Computed values

LiPtSn [P63/mmc] / r2SCAN / average volume per atom: 17.4 Å³ per atom
Cu2NbO4F [Pma2] / r2SCAN / average volume per atom: 13.0 Å³ per atom
Cr₃CP [Cmcm] / r2SCAN / average volume per atom: 11.3 Å³ per atom
Al₂O₃ (aluminum oxide) [Pna2₁] / r2SCAN / average volume per atom: 9.0 Å³ per atom; vs measured: volume = 9.03 Å³/atom (diffraction)
Co₃Fe₇SbO₁₆ [P6₃mc] / r2SCAN+U / average volume per atom: 11.0 Å³ per atom
AuBO₂ [P2₁] / r2SCAN / average volume per atom: 10.7 Å³ per atom
Bi₂NiSiS₆ [P1] / r2SCAN+rVV10 / average volume per atom: 23.3 Å³ per atom
Ga3AlO6 [P-1] / r2SCAN / average volume per atom: 10.2 Å³ per atom